{"formula": "GeS2", "sg": "#137", "xc": "vdW-DF", "C33 [GPa]": 24.48, "C44 [GPa]": 9.40, "ν_H": 0.264}
{"formula": "double perovskite Sr2YTaO6", "experiment": "volume = 14.04 Å³/atom (293 K, diffraction)", "xc": "r2SCAN+D3(BJ)-ATM", "atomic volume [Å³ per atom]": 14}
{"formula": "MoCr2", "sg": "#227", "case": "neutral molybdenum-site vacancy (VMo), supercell of 24 atoms", "xc": "SCAN", "density of electronic states g(E) within roughly 0.4 eV on either side of the Fermi level [states/eV per atom]": 1.005}
{"formula": "BiSbTe3", "sg": "#31", "case": "isolated sheet, 2-layer-thick film", "xc": "DFT (LDA)", "calculated lowest direct bandgap [eV]": 0.862}
{"formula": "TiTaCo3Cu", "sg": "#160", "case": "titanium-site hafnium (HfTi), 1-in-4 replacement", "xc": "r2SCAN+rVV10", "ΔE_sub [eV]": -0.2}
{"formula": "HfNb2Cr2N5", "sg": "#160", "case": "chromium-site iron (FeCr) (site 1 of 2), 1-in-8 replacement", "xc": "PET-OMat-S (machine-learned potential)", "ΔE_sub [eV]": 1.3}
{"formula": "AgBiW2O8", "sg": "#82", "case": "neutral native oxygen interstitial (O_i), 24-atom simulation cell, with respect to the elemental phases", "xc": "DFT-PBEsol", "defect formation energy [eV]": 1.9}
{"formula": "Hf2ZrS3Se3", "sg": "#157", "case": "isolated sheet, 2-layer-thick film", "xc": "rVV10", "E_vac − E_VBM [eV]": 5.9}
{"formula": "Mn2NiO8", "sg": "#147", "case": "isolated sheet, number of layers: 1", "xc": "r2SCAN+rVV10", "cleavage energy E_cl [J/m^2]": 0.3}
{"formula": "BeCd4SSe4", "sg": "R3m", "xc": "PET-OMAD-S+D3(BJ) (machine-learned potential)", "bulk modulus B_0 [GPa]": 60}
{"formula": "Cd2SnGePSb3", "sg": "#1", "xc": "r2SCAN+D3(BJ)", "remark": "doubtful: it includes the strain energy of another functional's geometry", "formation enthalpy [eV per atom]": 0.0}
{"formula": "K2HgCl4", "sg": "#12", "xc": "DFT (LDA)", "electron effective mass m* [m0]": 0.44}
{"formula": "Sc2Cu2In", "sg": "#127", "xc": "DFT-PBEsol", "remark": "doubtful: the k-mesh, or the interpolation on it, may be too coarse", "density of electronic states g(E) within roughly 0.4 eV on either side of the Fermi level [states/eV per atom]": 0.683}
{"formula": "MgMnC2O6", "sg": "R-3", "case": "neutral Mg-on-Mn antisite, 40-atom cell", "xc": "PBEsol+DMFT", "largest persistent d-electron local moment in the paramagnet [Bohr magnetons]": 4.867, "largest instantaneous d-electron local moment [Bohr magnetons]": 4.880}
{"formula": "Cu2ZnSiS4", "sg": "Pmn21", "experiment": "band gap = 2.97 eV (wurtz-stannite, 300 K, indirect)", "xc": "DFT (LDA)", "calculated maximum bandgap in the neighbourhood of the Fermi energy [eV]": 1.569, "calculated gap between the highest occupied and lowest unoccupied levels [eV]": 1.569}
{"formula": "In2FeRuGa2", "sg": "#38", "xc": "OFR2", "magnetic moment per atom [Bohr magnetons per atom]": 0.2}